Experiment gives C2SiTi3 (P63/mmc) at ambient pressure a volume of 11.96 Å³/atom (diffraction).
Task: estimate the HSE06 result for α-C2SiTi3 (external pressure of 3 GPa).
Answer: volume 11.6 Å³ per atom

Task: estimate the OFR2 result for CoSbTe (Pmn21).
Answer: density of states within about 0.2 eV of the Fermi level 0.311 states/eV per atom

Task: estimate the MACE-MPA-0 (machine-learned potential) result for C4Hf3Ti3 (P3m1).
Answer: volume 14.0 Å³ per atom

Task: estimate the r2SCAN result for C3La2V2 (C2/m).
Answer: density of states within about 0.2 eV of the Fermi level 0.593 states/eV per atom

Task: estimate the optB88-vdW result for FeIr3Mn4 (I4/mmm).
Answer: net magnetic moment 1.85 μB per atom

Q: What does PBEsol give for Cl4Cu4I2KRb (Pm) (+4.5% isotropic strain within the (100) plane)?
A: The mean electron effective mass is 0.36 electron masses.

Task: estimate the PET-OMAD-S (machine-learned potential) result for Ge2NbRu3V (R3m).
Answer: formation energy -0.39 eV per atom

Task: estimate the TPSS result for AsNb3P3Ta (Cm) (-4.5% biaxial strain parallel to (001), zero out-of-plane strain).
Answer: calculated band gap 0.00 eV